Calculated properties

PET-OMat-S (machine-learned potential) gives Mg2CdZn3Se6 in P31m a bulk modulus B$_{0}$ of 49 GPa. DFT (PBE) gives a neutral oxygen monovacancy ($\mathrm{V_{O}}$) (site 1 of 3) in Ru$_{4}$Pb$_{4}$O$_{13}$ in I$\bar{4}$m2 (42-atom cell, from the pure elements) (remark: doubtful: it includes the strain energy of another functional's geometry) a defect formation enthalpy ΔH$_{f}$ of 3.54 eV. DFT-LDA predicts that a (110) surface slab of PtNiSi$_{2}$ (about 9 Å thick, with Ir for the outermost Ni) has an E$_{vac}$ − E$_{F}$ of 5.25 eV. PET-OMAD-S (machine-learned potential) predicts that a neutral selenium self-interstitial ($\mathrm{Se_{i}}$) in Cu$_{2}$CdSiSe$_{4}$ in I$\bar{4}$ (32-atom cell, from the pure elements) has a defect formation enthalpy ΔH$_{f}$ of 1.82 eV. r2SCAN meta-GGA predicts that ordered Sc$_{0.6}$Al$_{0.2}$In$_{0.2}$N in Cm has a calculated E$_{g}$ of 1.55 eV. PBE+D3 gives a sheet of BaSnF4 an ionization energy of 5.44 eV. DFT (PBEsol) gives the (100) surface of ZrGeTe in P4/nmm (9.6 Å film) an E$_{vac}$ − E$_{F}$ of 4.31 eV. DFT (PBE) gives a neutral Zr vacancy in ZrTiO4 in I-4m2 (30-atom cell) an average outward breathing displacement of the defect's nearest neighbours of 0.173 Å and a displacement d$_{max}$ of the most displaced host atom of 0.461 Å. DFT (PBE) gives MnP-type PtSi(010) surface (9.0 Å film) an average DOS within approximately ±0.2 eV of the Fermi level of 0.362 states/eV per atom. r2SCAN meta-GGA gives VZr$_{2}$NbO$_{8}$ in I$\bar{4}$ (remark: doubtful) a harmonic mean of the directional hole effective masses of 4.052 m0. DFT (PBEsol) gives the (11-20) surface of ScGaZnO4 in R3m (4.9 Å film) a conduction band minimum below the vacuum level of 3.30 eV. SevenNet-0 (machine-learned potential) gives RuRhAl$_{2}$ in P4/mmm a formation energy per atom of -0.93 eV/atom. revPBE+D3(BJ) predicts that Mg2CdZn3O6 in Cm (remark: doubtful: it includes the strain energy of another functional's geometry) has a formation energy referenced to the R3m phases of MgZnO$_{2}$ and CdZnO$_{2}$ of -6.808 meV atom⁻¹. DFT (PBEsol) predicts that a freestanding sheet of ordered Hf$_{0.5}$Zr$_{0.5}$Se$_{0.75}$S$_{1.25}$ has a conduction band minimum below the vacuum level of 5.29 eV. MACE-MPA-0 (machine-learned potential) predicts that hexagonal VGaC2 in P6_3mc has a frequency of the lowest Γ-point optical mode (negative values denote imaginary frequencies) of 77.79 cm⁻¹. PBE+D3(BJ) predicts that a freestanding sheet of 1T-HfSe$_{2}$ (1 layer) has a cleavage energy of 0.43 J/m^2. DFT (PBE) predicts that a neutral aluminum-on-antimony antisite ($\mathrm{Al_{Sb}}$) (site 2 of 2) in ordered AlP$_{0.6}$Sb$_{0.4}$ in R3m (40-atom cell) has an average outward breathing displacement of the defect's nearest neighbours of -0.076 Å and a displacement d$_{max}$ of the most displaced host atom of 0.144 Å. DFT-LDA gives rock-salt CaTe in Fm$\bar{3}$m a bulk modulus B$_{0}$ of 45 GPa. When it is measured, the bulk modulus is 41.8 GPa (high-pressure X-ray diffraction). r2SCAN+D3(BJ) gives a chlorine-on-oxygen substitution ($\mathrm{Cl_{O}}$) in K$_{2}$TaSbO$_{6}$ in Fm$\bar{3}$m (1 in 24) a substitution energy of 5.36 eV. LAK predicts that a neutral Li vacancy (next to 8 Li) in Li3Ag in Fm-3m (32-atom cell, Ag-rich) (remark: doubtful: it includes the strain energy of another functional's geometry) has a defect formation enthalpy ΔH$_{f}$ of 0.18 eV. DFT (PBEsol) gives orthorhombic HfGeW2O10 in Pmm2 (remark: doubtful: the cell and its end members may not have kept one structure) a formation energy referenced to the Pmma phases of HfWO$_{5}$ and GeWO$_{5}$ of -14.33 meV atom⁻¹. DFT (PBEsol) gives the (010) surface of InAl3N4 in Cm (6.4 Å film) an average nearest-neighbor distance of 1.862 Å, a slab thickness d between the centres of the outermost atoms of 5.124 Å and a shortest interatomic distance of 1.797 Å. DFT (PBE) predicts that the (11-20) surface of Pb2SSe in R-3m (4.2 Å film) (remark: doubtful: it includes the strain energy of another functional's geometry) has an E$_{surf}$ of 0.16 J/m^2. DFT (PBE) gives ordered Mg$_{0.25}$Cd$_{0.75}$S$_{0.5}$Te$_{0.5}$(11$\bar{2}$0) surface in R3m (8.7 Å film) (remark: doubtful: it includes the strain energy of another functional's geometry) an E$_{surf}$ of 0.24 J/m^2. DFT (PBE) predicts that a (010) film of PtAuSn8 (about 12 Å thick (on the ordered crystal's own axes)) has an average DOS within approximately ±0.2 eV of the Fermi level of 0.458 states/eV per atom. HSE06 hybrid DFT gives the (010) surface of Sc2TiSiO7 in Cm (13.0 Å film) a calculated smallest direct gap of 5.656 eV. r2SCAN meta-GGA predicts that Cd(100) surface in I4/mmm (13.4 Å film) has an E$_{vac}$ − E$_{F}$ of 3.91 eV. In the lab, Cd (P63/mmc) shows a work function of 4 eV (photoelectric). HSEsol predicts that the (11-20) surface of In2AlP2As in P3m1 (4.1 Å film) has a calculated smallest direct gap of 2.685 eV. r2SCAN meta-GGA predicts that Hf$_{5}$Zr(11$\bar{2}$0) surface in P$\bar{6}$m2 (9.5 Å film) has an E$_{vac}$ − E$_{F}$ of 3.16 eV. HSE06@PBE predicts that alpha-cristobalite GaPO$_{4}$(110) surface (4.8 Å film) has a calculated E$_{g}$ of 6.43 eV. Experimentally, bulk GaPO4 (P3121) has a band gap of 7.1 eV. HSE06 hybrid DFT gives Ba$_{2}$H$_{3}$NO$_{6}$ in P$\bar{6}$2m a calculated largest gap near E$_{F}$ of 4.421 eV and a calculated energy separation between the highest filled and lowest empty states of 4.421 eV. HSE06 hybrid DFT predicts that a neutral Ge-on-Te antisite (next to 3 Sc) in Ge2Sc2Te5 in P-3m1 (36-atom cell) has a calculated energy separation between the highest filled and lowest empty states of 0.480 eV.